DFT results

Crystal, Space group, System, Method, Remark, Result, experimental value
orthorhombic PtSi, Pnma, "Re substituting for Pt, 1 in 16", BEEF-vdW, -, electronic density of states near the Fermi level (within about 0.4 eV) 0.256 states/eV per atom, -
Bi2FeAlO6, R-3, -, HSE06, not the ground state, calculated largest energy gap near the Fermi level 2.781 eV; calculated HOMO-LUMO gap 2.781 eV; maximum atom-resolved spin moment 4.187 Bohr magnetons, -
promethium oxide, P3̄m1, "neutral point defect V_O (4-fold site), 30-atom cell, O-rich growth conditions", HSE06, doubtful: it includes the strain energy of another functional's geometry, E_f 6.6 eV, -
Ag2TeS3, Cc, "Cd substituting for Ag (site 1 of 2), 1 in 12", r2SCAN+rVV10, -, calculated largest energy gap near the Fermi level 0.498 eV; calculated HOMO-LUMO gap 0.000 eV, -
LaCu2InO4, P-3m1, -, MACE-MPA-0 (machine-learned potential), -, formation energy from the elements -1.8 eV/atom, -
Ag₂InGaTe₄, I4̄2m, "(100) surface plane, thickness t = 9.4 Å", HSE06, -, calculated Eg 1.2 eV, "AgGa0.5In0.5Te2 (alloy, I-42d): band gap 1.12 eV (film, 295 K, optical absorption edge)"
CsClF2, Pnnm, -, GW (G0W0 from r2SCAN), -, calculated largest energy gap near the Fermi level 8.374 eV; calculated HOMO-LUMO gap 8.374 eV, -
γ-manganese dioxide, C2/m, "(001) surface plane, thickness t = 15.0 Å", LDA, not the ground state; doubtful: it includes the strain energy of another functional's geometry, E_surf 1.0 J m-2, -